formula & symmetry & system & functional & calculated band gap E$_{g}$ [eV] & observed \\
\hline
4H-tin(IV) sulfide & - & ultrathin sheet, 2 layers thick & r²SCAN+rVV10 & 1.75 & bulk SnS2 (4-layer polytype, P63mc): band gap 2.22 eV (optical absorption) \\
S1 Se1 Zr1 & P3m1, #156 & ultrathin sheet, 1L nanosheet & optB88-vdW & 0.64 & bulk S1 Se1 Zr1 (alloy, P-3m1): band gap 1.32 eV (optical absorption) \\
spinel zinc orthostannate & - & - & HSE06@PBE & 2.28 & - \\
Zn2GaAl3O8 & R-3m & - & HSE06@PBE & 5.48 & - \\